Simulation summary

crystal, symmetry, case, theory, average volume per atom [Å³ per atom], measured
Y₂CoPdC, #123, -, BEEF-vdW, 17.9, -
TaMoNiAl, #216, uniaxial strain ε = -0.75% along [001], r2SCAN, 14.6, -
CaAsO₃, #148, -, SevenNet-l3i5+D3(BJ) (machine-learned potential), 11.5, -
HfSc₂Pt₂Ag₃, #38, -, r2SCAN, 18.9, -
BaHSeI, #186, -, LAK, 36.6, -
ordered In₀.₄Al₀.₆P, #160, biaxially strained by +1.5% in the (101̄0) plane, r2SCAN, 22.9, -
NaF2H, R-3m, -, SevenNet-0 (machine-learned potential), 12.3, volume = 11.98 Å³/atom (diffraction)
Zn4STe3, R3m, -, PBEsol, 25.7, -